Ca2RhO4 (Cmce) | r2SCAN | formation energy: -2.28 eV per atom
h-magnesium oxide, at 12 GPa | rigid-ion Morse (force field) (remark: without LO-TO splitting) | highest zone-center phonon frequency: 680 cm⁻¹ [experimental value: MgO (rocksalt, Fm-3m) at ambient pressure: highest zone-centre phonon 396.5 cm⁻¹ (single crystal, 295 K, infrared reflectance)]
GaP (P63/mmc) | GFN1-xTB (tight binding) | volume: 18.9 Å³ per atom [experimental value: GaP (F-43m): volume 20.24 Å³/atom (diffraction)]
orthorhombic ScHO2 (Cmc2_1, #36), at 2 GPa | rev-vdW-DF2 (remark: doubtful) | hole mass (harmonic mean over directions): 1.104 m_e
rhombohedral Mn2PCl (R-3m, #166), at 6 GPa | r2SCAN | largest spin moment on one atom: 3.905 μB
monoclinic Pt2Al9 (P2_1/c, #14), +1.5% biaxial strain in the (001) plane | PBEsol | longest distance from Al to its first shell of neighbours: 3.171 Å | strain normal to the (001) plane: -1.258 %
rhombohedral In4Br7 (R-3m, #166) | PET-MAD-S 1.6 (machine-learned potential) | volume: 36.0 Å³ per atom [experimental value: volume 35.09 Å³/atom (diffraction)]
tetragonal BAlP2 (P-4m2, #115), +1.5% shear strain between [110] and [001] | PBEsol | mean distance to the nearest neighbour: 2.107 Å | shortest distance from Al to its first shell of neighbours: 2.310 Å | longest distance from Al to its first shell of neighbours: 2.320 Å
monoclinic Fe5Ni3 (C2, #5), -4.5% uniaxial strain along [010], other dimensions held | PBEsol | net magnetic moment: 1.67 μB per atom [experimental value: unstrained Fe0.625Ni0.375 (alloy): saturation moment per atom 1.914 μB (2 K, mean moment, mainly fcc)]
GaVC2 (P3m1) | PBE | density of states within about 0.4 eV of the Fermi level: 0.357 states/eV per atom
orthorhombic BaPb2Zr3O9 (Amm2, #38), +1% uniaxial strain along [100] | HSE06@PBE | calculated band gap: 4.46 eV
Nb5C6 (P63/mcm) | SCAN | density of states within about 0.4 eV of the Fermi level: 0.319 states/eV per atom
orthorhombic Lu2FeO4 (Cmce, #64) | PBE+U | volume: 12.6 Å³ per atom
hexagonal zinc selenide (ZnSe) (P6_3mc, #186), on the lattice of ZnS | HSE06@PBE | calculated band gap: 2.94 eV [experimental value: unstrained ZnSe (F-43m): band gap 2.67 eV (300 K, direct)]
tetragonal TiCrC2 (P4/mmm, #123) | PBEsol (remark: doubtful) | elastic Debye temperature: 924.7 K
cubic perovskite barium titanate | rigid-ion Morse (force field) (remark: without LO-TO splitting) | highest zone-center phonon frequency: 644 cm⁻¹ [experimental value: BaTiO3 (P4mm): highest zone-centre phonon 515 cm⁻¹ (single crystal, Raman)]